With GGA-PBE, we obtain for Sc₂TaVAl₂As₂ [Pm] (1/1 superlattice) a volume of 17.2 Å³ per atom.
With rev-vdW-DF2, we obtain for ordered GeS₀.₂₅Se₀.₇₅ [Pm] a mean distance from Ge to its 3 nearest neighbours of 2.569 Å.
Calculations on ordered GaSb₀.₇₅As₀.₂₅ [Cm] with MACE-MPA-0+D3(BJ) (machine-learned potential) yield a formation energy of -0.15 eV per atom.
With GGA-PBE, we obtain for CaMg₂Bi₂ [P-3m1] a mean electron effective mass of 0.04 electron masses.
Calculations on Pd₂CoNiSi₄ [P4mm] (1/1 superlattice) with r²SCAN yield a density of states within about 0.4 eV of the Fermi level of 0.270 states/eV per atom.
With LDA+U, we obtain for a sheet of Cr2Se2Te (two layers, parallel, Te over a deeper Se) a net magnetic moment of 1.25 μB per atom.
With GGA-PBE, we obtain for PdCoSi2 [Pmc21] a formation energy of -0.55 eV per atom.
Calculations on IrNiPtCu₃ [P3m1] (2/2 superlattice) with GGA-PBE yield a volume of 13.2 Å³ per atom.
Calculations on Co₂NiIrAl₄ [P4/mmm] (1/1 superlattice) with GGA-PBE (remark: doubtful: it includes the strain energy of another functional's geometry) yield a formation energy of -0.65 eV per atom.
With GGA-PBE, we obtain for body-centered cubic tungsten a volume of 16.1 Å³ per atom. As measured, it has a volume of 15.85 Å³/atom (298 K, diffraction).
Calculations on ordered Mg₀.₅Cd₀.₅SiAsP [P-4] (2/2 superlattice) with DFT-LDA yield a hole mass (harmonic mean over directions) of 0.270 m_e.
With PET-OMat-S (machine-learned potential), we obtain for Ti2NiCu [P4/nmm] a formation energy of -0.25 eV per atom.
Calculations on ordered Cd₀.₂₅Mg₀.₂₅Zn₀.₅Se₀.₅S₀.₅ [P3m1] (4/4 superlattice) with GGA-PBEsol yield a hole mass (harmonic mean over directions) of 0.394 m_e.
Calculations on a sheet of InGaS2 (two layers, parallel, S over a hollow) with r²SCAN+D3(BJ) yield a binding energy of the two layers of 0.254 J/m².
Calculations on MnCo2Ni [P3m1] with SevenNet-0 (machine-learned potential) yield a bulk modulus of 243 GPa.
Calculations on a 2D sheet of SnSb₂Se₂Te₂ (two monolayers in the same orientation, tellurium above tellurium) with HSE06@PBE (remark: doubtful: the step to a band edge, which was taken from another method's bands, may not hold here) yield an electron affinity of 4.73 eV.
With SevenNet-l3i5 (machine-learned potential), we obtain for MoAlN₂ [P3m1] an elastic constant C44 of 39.16 GPa and a highest zone-centre vibration of the computed cell of 732.1 cm⁻¹.
Calculations on a 2D sheet of SnS₂ (tin disulfide) (two monolayers in the same orientation, sulfur above sulfur) with PBE+D3(BJ) yield an ionization potential of 6.73 eV.
With PBE0@PBE, we obtain for Al₃Ga₃P₄As₂ [Cm] (1/1 superlattice) a calculated band gap of 2.66 eV.
Calculations on Si₆GeCSn₄ [Pmn2₁] (2/2 superlattice) with PET-OMAD-S (machine-learned potential) yield a formation energy of 0.30 eV per atom.
Calculations on a sheet of WSeTe (two layers, turned 180°, Se over a hollow) with PBE+D3(BJ) (remark: doubtful) yield an ionization potential of 4.06 eV.
Calculations on ordered Cd₀.₅Zn₀.₅S₀.₅Se₀.₅ [P3m1] with GGA-PBEsol yield a formation energy of -0.65 eV per atom.
Calculations on ordered Ba₀.₅Sr₀.₅Hf₀.₅Zr₀.₅O₃ [F-43m] (1/1 superlattice) with CHGNet 0.3.0 (machine-learned potential) yield a volume of 14.8 Å³ per atom.
With SevenNet-l3i5 (machine-learned potential), we obtain for Zr₃O [P6₃22] a volume of 18.2 Å³ per atom. In the lab, Zr3O (R-3c) shows a volume of 17.83 Å³/atom (diffraction).